Computed values

WC run on BaSrYFeO6 (space group F-43m) (remark: doubtful: the gap is so narrow that the bands may be inverted) finished: hole effective mass (harmonic mean over directions) = 1.325 mₑ
HSE06 run on tetragonal TaW6Mo (space group P4/mmm) (remark: without LO-TO splitting) finished: highest Γ-point phonon frequency = 250 cm-1
HSE06+D3 run on C4H6N6O3 (space group C2/c), at 1 GPa finished: maximum first-shell bond length around carbon = 1.465 Å, change in cell volume = -6.254 %
HSE06 run on monoclinic Pb7STe6 (space group C2/m) finished: calculated energy band gap = 1.06 eV
PBEsol run on monoclinic BaLaNiSbO6 (space group Cm), at the lattice parameters of BaLaNiBiO6 finished: largest atomic spin magnetic moment = 1.545 Bohr magnetons
r2SCAN run on orthorhombic TaW2C (space group Cmmm) finished: electronic density of states near the Fermi level (within about 0.2 eV) = 0.612 states/eV per atom, Fermi velocity averaged over the Fermi surface = 3.580 10⁵ m/s
HSE06 run on orthorhombic TiNb5NiPt (space group Pmm2), biaxially strained by +1.5% in the (100) plane finished: calculated energy band gap = 0.00 eV
DD-RSH-CAM run on Ruddlesden-Popper Sr2SnO4 (space group I4/mmm) finished: calculated minimum direct energy gap = 6.273 eV; vs expt.: Sr2SnO4 (Cmce): optical gap = 4.6 eV (roughly, at an unstated temperature, by optical absorption)
r2SCAN run on CoPtIr2Si4 (space group Pm) finished: electronic density of states near the Fermi level (within about 0.2 eV) = 0.214 states/eV per atom
PET-OMat-S (machine-learned potential) run on In4Al3Sb7 (space group R3m), R3m order with 14% unlike pairs finished: E_form = -0.11 eV per atom
revTPSS run on face-centered cubic Rh finished: V/N = 13.5 Å³ per atom; vs expt.: volume = 13.75 Å³/atom (diffraction)
MACE-MPA-0 (machine-learned potential) run on trigonal Ta3WTi2C6 (space group P-3m1) (remark: without LO-TO splitting) finished: highest Γ-point phonon frequency = 696 cm-1
PET-OMAD-S (machine-learned potential) run on tetragonal Pb4CdTe5 (space group I4/mmm), biaxially strained by +2% in the (001) plane finished: E_strained − E_unstrained = 8.287 meV atom⁻¹, mean biaxial stress (tension positive) = 1.954 GPa
PBEsol run on tetragonal ordered Cs0.5Rb0.5MgSb0.75As0.25 (space group I4mm) finished: V/N = 33.2 Å³ per atom
MACE-MPA-0 (machine-learned potential) run on tetragonal VCr5Sn2 (space group P-4m2) finished: K_0 = 147 GPa
PBEsol run on tetragonal Cu2AuSn (space group P4/mmm) finished: electronic density of states near the Fermi level (within about 0.2 eV) = 0.303 states/eV per atom, Fermi velocity averaged over the Fermi surface = 10.49 10⁵ m/s
HSEsol run on tetragonal Ti3AuIn2 (space group P4/mmm) finished: calculated energy band gap = 0.00 eV
PBEsol run on orthorhombic Co9Cu5 (space group Amm2), biaxially strained by +3.6% in the (001) plane finished: maximum first-shell bond length around copper = 2.574 Å, out-of-plane strain normal to (001) = -2.951 %
PBEsol run on orthorhombic Ag2CuInS4 (space group Ama2) finished: V/N = 21.3 Å³ per atom
PBEsol run on La2Ir3GaSi4 (space group P-4m2), at 3 GPa finished: electronic density of states near the Fermi level (within about 0.2 eV) = 0.638 states/eV per atom
HSE06+D3 run on monoclinic C12H14N4O2 (space group P2_1/c), P = 6 GPa finished: calculated energy band gap = 4.02 eV
LDA run on trigonal Ni2AuIn2 (space group P3m1), P = 4 GPa finished: calculated energy band gap = 0.00 eV
r²SCAN+SOC run on trigonal Pb5ZnSTe5 (space group P3m1) finished: hole effective mass (harmonic mean over directions) = 1.056 mₑ
PET-MAD-S 1.6 (machine-learned potential) run on In5AsAlP7 (space group R3m) finished: K_0 = 65 GPa
r2SCAN run on orthorhombic ScCuAlSn (space group Pmmm) finished: V/N = 17.8 Å³ per atom
DD-r²SCANH run on triclinic C10H4N2S2 (space group P-1), biaxially strained by +1% in the (010) plane finished: calculated energy band gap = 3.75 eV
r²SCAN+rVV10 run on Hf3GeO (space group Cmcm) finished: R at 589 nm = 49.62 %, index of refraction n for 589 nm light = 3.146, extinction coefficient at 589 nm = 2.791, index of refraction n for 193 nm light = 1.863, extinction coefficient at 193 nm = 1.833
PBEsol run on rhombohedral Cu3In2Sn3 (space group R-3m) finished: E_form = 0.20 eV per atom
LDA run on SrCl2 (space group P63/mmc) finished: V/N = 22.7 Å³ per atom; vs expt.: SrCl2 (Fm-3m): volume = 28.23 Å³/atom (diffraction)
AM05 run on rhombohedral WTi3S4Se4 (space group R3m) finished: calculated energy band gap = 0.00 eV
SevenNet-l3i5 (machine-learned potential) run on trigonal SrCd5Bi4 (space group P-3m1) finished: elastic constant C11 = 38.44 GPa, elastic constant C12 = 32.48 GPa, elastic constant C13 = 31.17 GPa, elastic constant C33 = 53.26 GPa, elastic constant C44 = 0.94 GPa
PBEsol run on rhombohedral YSc4N5 (space group R-3m), +1% uniaxial deformation along [1-100] finished: E_strained − E_unstrained = 1.263 meV atom⁻¹, uniaxial stress (tension positive) = 3.567 GPa